Calculated properties

[DFT (PBEsol)] orthorhombic Ge2 O8 Si1 Sn1 in Immm, no. 71, (010) in-plane biaxial strain of -1.6%: calculated direct band gap = 2.252 eV
[hybrid DFT (HSE06)] trigonal ordered Hg0.5Zn0.5Se in P-3m1, no. 164: calculated direct band gap = 1.252 eV
[r2SCANh] Hg4MgSeTe4 in I-4: calculated direct band gap = 0.504 eV
[DFT (PBE)] B1 calcium oxide, at a pressure of 3 GPa: calculated direct band gap = 4.023 eV; vs expt.: CaO (NaCl type, Fm-3m) at ambient pressure: smallest direct gap = 6.88 eV (single crystal, 2 K, direct gap at X point)
[DFT (PBEsol)] trigonal Au2 Bi1 O4 Sc1 in P-3m1, no. 164, (0001) in-plane biaxial strain of +1.5%: calculated direct band gap = 1.731 eV
[GW (G₀W₀@LDA)] 2H-WSe2 in P63/mmc (remark: doubtful): calculated direct band gap = 2.223 eV; vs expt.: smallest direct gap = 1.78 eV (2H, single crystal, 117 K, A exciton series limit, n = 2 to 5, thickness above 200 nm, exciton absorption series)
[DFT (PBE)] trigonal As2 Ga3 P1 in P3m1, no. 156, +1.5% shear deformation between [0001] and [1-100]: calculated direct band gap = 0.503 eV
[PBE0@PBE] trigonal As4 Ba1 Cd4 Sr1 in P-3m1, no. 164: calculated direct band gap = 1.400 eV
[LAK] monoclinic ordered InP0.375As0.625 in Pm, no. 6, Pm-type order, 46% pairs of dissimilar atoms: calculated direct band gap = 0.872 eV
[hybrid DFT (HSE06)] trigonal sulfur in P3121, no. 152: calculated direct band gap = 3.277 eV
[PBEsol0] cubic Bi1 Br6 K2 Rb1 in Fm-3m, no. 225: calculated direct band gap = 4.895 eV
[MS2] alpha-PbO in P4/nmm: calculated direct band gap = 2.232 eV; vs expt.: smallest direct gap = 2.84 eV (300 K, optical absorption)
[HSEsol] S1 Se1 Zr1, freestanding sheet: calculated direct band gap = 1.362 eV
[DFT (r2SCAN)] tetragonal Pb1 Te3 Tl4 in I4/mcm, no. 140, (001) in-plane biaxial strain of +1.5%: calculated direct band gap = 0.632 eV; vs expt.: unstrained Pb1 Te3 Tl4 (tetragonal, I4/mcm): band gap = 0.19 eV (single crystal, ellipsometry / UV-vis diffuse reflectance)
[PBE0] Na4HgP2 in R-3m: calculated direct band gap = 2.459 eV
[GW (G₀W₀@PBE)] galena (lead sulfide) in Fm-3m, no. 225: calculated direct band gap = 0.791 eV; vs expt.: smallest direct gap = 0.41 eV (rocksalt, 300 K)